Simulation summary

HSE gives LiMg2IO6 in R3 a calculated least direct gap of 5.00 eV.
HSE predicts that NaCaF3 in R3c has a calculated least direct gap of 8.96 eV.
HSE predicts that Tl2Pd3S4 in Fmmm has a calculated least direct gap of 1.56 eV.
HSE predicts that trirutile MgTa2O6 has a calculated least direct gap of 4.50 eV, a calculated band gap with spin-orbit coupling of 4.46 eV, a density of 7.81 g/cm³ and an energy above competing phases of -37 meV/atom. In experiments on it, the optical gap is 4.28 eV (at an unstated temperature, from the absorption edge in transmission, on a single crystal) and the band gap is 4.28 eV (absorption edge in optical transmission).
HSE gives Li5CdO3 in P2/m a calculated least direct gap of 2.06 eV, a density of 3.38 g/cm³ and an energy above competing phases of 41 meV/atom.
HSE predicts that CsAuF4 in I-4m2 has a calculated least direct gap of 4.96 eV.
HSE gives Sr2Sb2O2Se3 in C2/c a calculated least direct gap of 1.71 eV. Experimentally, Sr2Sb2O2Se3 (P21/c) has an optical gap of 1.72 eV (at an unstated temperature, by diffuse reflectance, on a powder).
HSE gives Sr4As2O in I4/mmm a calculated least direct gap of 1.91 eV, a density of 4.47 g/cm³ and an energy above competing phases of -39 meV/atom.
HSE predicts that TlLaMo2O8 in P4/nnc has a calculated least direct gap of 4.69 eV.
r²SCAN+rVV10 predicts that NaLi3Zn2I8 in P-4 has a calculated least direct gap of 3.93 eV.
HSE predicts that MgSb2O6 in P-31m has a calculated least direct gap of 4.47 eV, a density of 5.74 g/cm³ and an energy above competing phases of 66 meV/atom. In the lab, MgSb2O6 (P42/mnm) shows an optical gap of 4.3 eV (powder, optical). In the lab, MgSb2O6 (bystromite, P42/mnm) shows a density of 5.7 g/cm³.
HSE gives Cs2VOCl5 in I4mm a calculated least direct gap of 2.14 eV.
HSE gives CaB2O3F2 in C2 a calculated least direct gap of 8.24 eV.
HSE predicts that AlSbTe in Pnma has a calculated least direct gap of 1.60 eV.
HSE predicts that La2O2Se in P-3m1 has a calculated least direct gap of 3.65 eV.
HSE gives Cd2ZnS3 in Cmc21 a calculated least direct gap of 2.48 eV, a density of 4.55 g/cm³ and an energy above competing phases of 4 meV/atom.
r²SCAN gives La2AlO3N in I4mm a calculated least direct gap of 1.60 eV.
HSE gives LiNbWO6 in R3 a calculated least direct gap of 4.54 eV, a density of 5.99 g/cm³ and an energy above competing phases of 26 meV/atom.
HSE gives KNaHg2F6 in R3 a calculated least direct gap of 3.13 eV.
HSE predicts that La4O5Te in I-4m2 has a calculated least direct gap of 2.20 eV and a density of 6.22 g/cm³.
r²SCAN gives K2ZnO2 in I4/mmm a calculated least direct gap of 2.50 eV.
HSE gives Pb2TeO5 in C2/c a calculated least direct gap of 3.75 eV, a calculated band gap with spin-orbit coupling of 3.31 eV, a density of 8.64 g/cm³ and an energy above competing phases of -25 meV/atom. As measured, it has a density of 8.806 g/cm³ (ottoite, calculated from X-ray cell).
r²SCAN predicts that KAlTe2 in I-42d has a calculated least direct gap of 2.74 eV.
HSE predicts that ZrRhBi in F-43m has a calculated least direct gap of 1.73 eV.